{"formula": "Ca₂BiSbO₆", "sg": "#148", "xc": "TPSSh", "calculated widest DOS gap near the Fermi level E_F [eV]": 3.466, "calculated energy of the lowest unoccupied state relative to the highest occupied state [eV]": 3.466}
{"formula": "delafossite silver indium oxide", "case": "Li on the Ag site (Li_Ag), 1 in 7", "xc": "HSE06", "calculated widest DOS gap near the Fermi level E_F [eV]": 1.834, "calculated energy of the lowest unoccupied state relative to the highest occupied state [eV]": 1.834, "experiment": "undoped AgInO2 (R-3m): band gap 2.0 eV"}
{"formula": "In₇Te₁₀", "sg": "#155", "xc": "sX-LDA", "calculated widest DOS gap near the Fermi level E_F [eV]": 1.304, "calculated energy of the lowest unoccupied state relative to the highest occupied state [eV]": 1.304}
{"formula": "EuHCl (europium hydride chloride)", "sg": "#129", "xc": "M06-SX", "calculated widest DOS gap near the Fermi level E_F [eV]": 2.365, "calculated energy of the lowest unoccupied state relative to the highest occupied state [eV]": 2.365, "maximum local spin moment [Bohr magnetons]": 6.792}
{"formula": "LiSc2BiO6", "sg": "R3", "case": "neutral Sc vacancy (site 2 of 2), 40-atom cell", "xc": "r²SCAN", "calculated widest DOS gap near the Fermi level E_F [eV]": 1.329, "calculated energy of the lowest unoccupied state relative to the highest occupied state [eV]": 1.329}
{"formula": "Mg3CdSe4", "sg": "P-43m", "case": "neutral Cd-on-Mg antisite, 32-atom cell", "xc": "DD-RSH-CAM", "calculated widest DOS gap near the Fermi level E_F [eV]": 3.557, "calculated energy of the lowest unoccupied state relative to the highest occupied state [eV]": 3.557}
{"formula": "LiCaUF8", "sg": "I-4", "case": "O substituting for F (3-fold site), 6.25% O", "xc": "HSE06", "remark": "doubtful", "calculated widest DOS gap near the Fermi level E_F [eV]": 3.136}
{"formula": "GeBi₄Te₇", "sg": "#164", "case": "Ca on the Bi site (Ca_Bi) (site 2 of 2), 1 in 12", "xc": "HSE06", "calculated widest DOS gap near the Fermi level E_F [eV]": 0.912, "calculated energy of the lowest unoccupied state relative to the highest occupied state [eV]": 0.000, "experiment": "undoped GeBi4Te7 (P-3m1): band gap 0.21 eV (powder, temperature dependence of resistivity in the intrinsic region)"}
{"formula": "stannite CuZn2InS4", "sg": "I-42m", "xc": "r²SCAN+D3(BJ)-ATM+SOC", "calculated widest DOS gap near the Fermi level E_F [eV]": 1.226, "calculated energy of the lowest unoccupied state relative to the highest occupied state [eV]": 1.226}
{"formula": "m-hafnium dioxide", "xc": "HSE06", "calculated widest DOS gap near the Fermi level E_F [eV]": 5.719, "calculated energy of the lowest unoccupied state relative to the highest occupied state [eV]": 5.719, "experiment": "band gap 6.0 eV (monoclinic, approximate)"}
{"formula": "HfSn3S4Se4", "sg": "P1", "xc": "HSE12", "calculated widest DOS gap near the Fermi level E_F [eV]": 1.518, "calculated energy of the lowest unoccupied state relative to the highest occupied state [eV]": 1.518}
{"formula": "ZrTeS₄", "case": "2D sheet", "xc": "HSE06", "calculated widest DOS gap near the Fermi level E_F [eV]": 1.787, "calculated energy of the lowest unoccupied state relative to the highest occupied state [eV]": 1.787}
{"formula": "Cu₂MnGeS₄", "sg": "#121", "xc": "HSE06", "calculated widest DOS gap near the Fermi level E_F [eV]": 1.607, "calculated energy of the lowest unoccupied state relative to the highest occupied state [eV]": 1.607, "maximum local spin moment [Bohr magnetons]": 4.433, "experiment": "Cu2MnGeS4 (Pmn21): band gap 2.21 eV; Cu2MnGeS4 (Pmn21): ordered moment 4.3 μB (for Mn, neutron diffraction)"}
{"formula": "MgCd₂ZnO₄", "sg": "#12", "case": "In on the Cd site (In_Cd), 1 in 8", "xc": "LDA", "calculated widest DOS gap near the Fermi level E_F [eV]": 0.313, "calculated energy of the lowest unoccupied state relative to the highest occupied state [eV]": 0.000}
{"formula": "FeB₂O₄", "sg": "#15", "case": "neutral O vacancy (V_O) (4-fold site), 28-atom cell", "xc": "HSE06", "remark": "not the ground state", "calculated widest DOS gap near the Fermi level E_F [eV]": 0.899, "calculated energy of the lowest unoccupied state relative to the highest occupied state [eV]": 0.899, "total spin moment per cell [Bohr magnetons]": 14, "maximum local spin moment [Bohr magnetons]": 3.547}
{"formula": "ordered Sn₀.₁₂₅Ge₀.₄₃₇₅Si₀.₄₃₇₅", "sg": "#6", "xc": "HSE06", "calculated widest DOS gap near the Fermi level E_F [eV]": 0.481, "calculated energy of the lowest unoccupied state relative to the highest occupied state [eV]": 0.481}
{"formula": "RbTlI₂", "sg": "#160", "case": "Pb on the Tl site (Pb_Tl), 1 in 7", "xc": "HSE06", "calculated widest DOS gap near the Fermi level E_F [eV]": 2.617, "total spin moment per cell [Bohr magnetons]": 1}
{"formula": "AgP₂BiS₆", "sg": "#2", "case": "Ti on the Bi site (Ti_Bi), 1 in 4", "xc": "DD-r²SCANH", "calculated widest DOS gap near the Fermi level E_F [eV]": 2.419, "calculated energy of the lowest unoccupied state relative to the highest occupied state [eV]": 2.419, "total spin moment per cell [Bohr magnetons]": 1, "maximum local spin moment [Bohr magnetons]": 0.887, "experiment": "undoped AgP2BiS6 (P-1): band gap 1.7 eV (powder, 295 K, diffuse reflectance)"}
{"formula": "MgVO₃", "sg": "#63", "xc": "HSE06", "remark": "doubtful", "calculated widest DOS gap near the Fermi level E_F [eV]": 3.869}
{"formula": "CaBiO2I", "sg": "Cmcm", "case": "S substituting for O, 1 in 12", "xc": "vdW-DF3-opt2", "calculated widest DOS gap near the Fermi level E_F [eV]": 2.615, "calculated energy of the lowest unoccupied state relative to the highest occupied state [eV]": 2.615}
{"formula": "CaTl2Br4", "sg": "P-1", "xc": "HSE06", "calculated widest DOS gap near the Fermi level E_F [eV]": 4.005, "calculated energy of the lowest unoccupied state relative to the highest occupied state [eV]": 4.005}
{"formula": "InGa₃Al₂N₆", "sg": "#21", "case": "neutral Ga self-interstitial (Gaᵢ), 24-atom cell", "xc": "HSE06", "calculated widest DOS gap near the Fermi level E_F [eV]": 1.113, "calculated energy of the lowest unoccupied state relative to the highest occupied state [eV]": 0.000}
{"formula": "perovskite YTiO3", "sg": "Pnma", "case": "Ru substituting for Ti, 1 in 8", "xc": "HSE06", "remark": "doubtful", "calculated widest DOS gap near the Fermi level E_F [eV]": 0.799, "experiment": "undoped YTiO3 (orthorhombic perovskite, Pnma): band gap 1.0 eV (Mott gap)"}
{"formula": "ordered Ba₀.₇₅Ca₀.₂₅Te", "sg": "#65", "case": "Cl on the Te site (Cl_Te) (next to 5 Ba and 1 Ca), 1 in 16", "xc": "r²SCAN", "calculated widest DOS gap near the Fermi level E_F [eV]": 1.949, "calculated energy of the lowest unoccupied state relative to the highest occupied state [eV]": 0.000}